MACE-MPA-0 (machine-learned potential) predicts that MgCdZn2O4 [P3m1] (remark: without LO-TO splitting) has a top optical phonon of 560 cm-1.
SevenNet-0+D3(BJ) (machine-learned potential) gives magnesium tin oxide (MgSn3O4) [I4mm] (remark: without LO-TO splitting) a top optical phonon of 529 cm-1.
PBEsol predicts that FeW3 intermetallic [Fm-3m] (remark: without LO-TO splitting) has a top optical phonon of 207 cm-1.
PBEsol gives ordered In0.2Ga0.2Al0.6As [Imm2] (remark: without LO-TO splitting) a top optical phonon of 375 cm-1.
PET-OMAD-S (machine-learned potential) predicts that silver indium telluride (AgInTe2) [R3m] (remark: without LO-TO splitting) has a top optical phonon of 186 cm-1. In the lab, AgInTe2 (I-42d) shows a highest zone-centre phonon of 168 cm⁻¹ (far-infrared reflectivity).
PBEsol gives PtNiCu2 [C2/m] (remark: without LO-TO splitting) a top optical phonon of 263 cm-1.
MACE-MPA-0 (machine-learned potential) gives TiTa2Nb2N5 [C2/m] (remark: without LO-TO splitting) a top optical phonon of 559 cm-1.
MACE-MPA-0 (machine-learned potential) predicts that Pb3Sn2SSe4 [R3m] (remark: without LO-TO splitting) has a top optical phonon of 211 cm-1.
SevenNet-0+D3(BJ) (machine-learned potential) gives ordered Sb2S0.5Se1.5Te [Cm] (remark: without LO-TO splitting) a top optical phonon of 218 cm-1.
MACE-MPA-0 (machine-learned potential) predicts that CoPdNi2 intermetallic [C2/m] (remark: without LO-TO splitting) has a top optical phonon of 249 cm-1.
PBE gives Pt2Pd4GeSi2 [Amm2] (remark: without LO-TO splitting) a top optical phonon of 380 cm-1.
EAM (force field) predicts that FeCoPt [Imm2] (remark: without LO-TO splitting) has a top optical phonon of 255 cm-1.
PET-MAD-S 1.6 (machine-learned potential) gives W2MoSi6 [C222] (remark: without LO-TO splitting) a top optical phonon of 424 cm-1.
MACE-MPA-0 (machine-learned potential) predicts that RuAsP [Pmn2_1] (remark: without LO-TO splitting) has a top optical phonon of 363 cm-1.
PET-OMat-S (machine-learned potential) predicts that ordered Ga0.5Al0.5P0.5Sb0.5 [R3m] (remark: without LO-TO splitting) has a top optical phonon of 364 cm-1.
SevenNet-0 (machine-learned potential) predicts that Cu4OS [P-43m] (remark: without LO-TO splitting) has a top optical phonon of 547 cm-1.